First-principles data

compound  space group  system  method  remark  volume per atom [Å³ per atom]  measured
Fe7Al  I4/mmm  +1.2% biaxial strain in the (001) plane  PBEsol  -  11.2  -
Ni3Si  Pm-3m  +1% biaxial strain in the (110) plane  HSE06  -  10.5  -
IrCo2RuSi4  Pmmm  at 10 GPa  PBEsol  -  11.3  -
Pb2VO4  I4/mmm  -  r2SCAN  -  13.6  -
InGeTe3  P-31m  -  rev-vdW-DF2  -  31.9  -
LiGaSe2  Ibam  -  PET-OMat-S+D3(BJ) (machine-learned potential)  -  21.2  LiGaSe2 (Pna21): volume 22.98 Å³/atom (diffraction)
LaHfNO2  Pmma  -  LAK  -  14.3  -
Pt3AgCu4  Pmm2  -1% uniaxial strain along [010]  PET-MAD-S 1.6 (machine-learned potential)  -  13.8  -
Ag7Cu  I4/mmm  -  GFN1-xTB (tight binding)  -  18.3  -
Ti6O  P-31m  -  r2SCAN-L  -  15.2  volume 15.43 Å³/atom (diffraction)
Ca2Pt2In  C2/c  +1% biaxial strain in the (100) plane  r2SCAN  -  22.9  -
Ta2AlC MAX phase  -  -  CHGNet 0.3.0 (machine-learned potential)  -  14.5  -
In3GaPAs3  Cm  +1% biaxial strain in the (001) plane  BEEF-vdW  -  28.1  -
MnP-type MoAs  -  -1% biaxial strain in the (001) plane  HSE06  -  15.7  -
TiNbRu2Co2  Imm2  +0.75% biaxial strain in the (010) plane  HSE06  -  13.6  -
Al2GaTe3  C2/m  -  HSE06+D3  -  31.5  -
GdS2  P21/c  -  PBEsol  -  19.7  -
Ce2NOCl  P3m1  P3m1 order with 100% unlike pairs  PBEsol  -  18.6  -
Lu6Se5  C2/m  +0.8% biaxial strain in the (001) plane  PET-OMat-S (machine-learned potential)  -  23.8  -
Rh8Cu  I4/mmm  at 4 GPa  PET-MAD-S 1.6 (machine-learned potential)  -  13.3  -
Ba3OS2  P-3m1  P3m1 order with 33% unlike pairs  HSE06  -  28.5  -
Mo2WCo5Ni4  Pmm2  at 2 GPa  SevenNet-0 (machine-learned potential)  -  11.7  -
NbSn2  Fddd  +0.8% biaxial strain in the (001) plane  r2SCAN  -  22.8  unstrained NbSn2 (Fddd): volume 22.12 Å³/atom (diffraction)
Ti2Co2SiGe  Pm  Pm order with 58% unlike pairs  PET-OMat-S (machine-learned potential)  -  13.5  -
Ti2VMoS8  Pmm2  -  rev-vdW-DF2  -  18.1  -
AgInSe2  P42/m  +1% uniaxial strain along [100]  PET-MAD-S 1.6 (machine-learned potential)  -  33.5  unstrained AgInSe2 (I-42d): volume 27.00 Å³/atom (diffraction)
Mn4GeTe5  R-3m  -  PET-OMat-S (machine-learned potential)  not the ground state  24.9  -
palmierite-type Sr3V2O8  -  -1.5% uniaxial strain along [1-100]  MACE-MPA-0 (machine-learned potential)  -  14.6  unstrained Sr3V2O8 (R-3m): volume 14.10 Å³/atom (diffraction)
Ag2TiS2Te  Cmc21  -  r2SCAN  -  25.4  -
Ga4BPAs4  Imm2  +1% biaxial strain in the (100) plane  PET-OMAD-S (machine-learned potential)  -  20.4  -
Ga5N3As2  Cm  -  SOGGA  -  15.0  -
Ta2MnPd9  I4/mmm  +2.4% uniaxial strain along [100]  HSE06  not the ground state  15.2  -